Cu2GeHgS2Se2 (space group Fmm2, #42)
functional: DFT-LDA
remark: doubtful: the gap is so narrow that the bands may be crossed or inverted
calculated band gap: 0.07 eV

BaCaAuSb (space group F-43m)
functional: hybrid DFT (HSE06)
calculated band gap: 0.82 eV

Al3GaInP5 (space group Imm2, #44), +1% (001) biaxial strain
functional: HISS
calculated band gap: 2.58 eV

Ni5SeZn (space group P4/mmm, #123)
functional: DFT-LDA
calculated band gap: 0.00 eV

Hf6CuAg5 (space group Cmm2)
functional: DFT (r2SCAN)
calculated band gap: 0.00 eV

MnPt (space group P4/mmm, #123), +2.25% equibiaxial strain in (110), other strain components zero
functional: PBEsol+SOC
calculated band gap: 0.00 eV
expt.: unstrained MnPt (P4/mmm): band gap = 0 eV (metallic, no gap)

As4Ga6PSb (space group P3m1, #156)
functional: HISS
calculated band gap: 0.75 eV

CsHO (space group Cmc21, #36), -3% (001) biaxial strain
functional: hybrid DFT (HSE06)
calculated band gap: 5.44 eV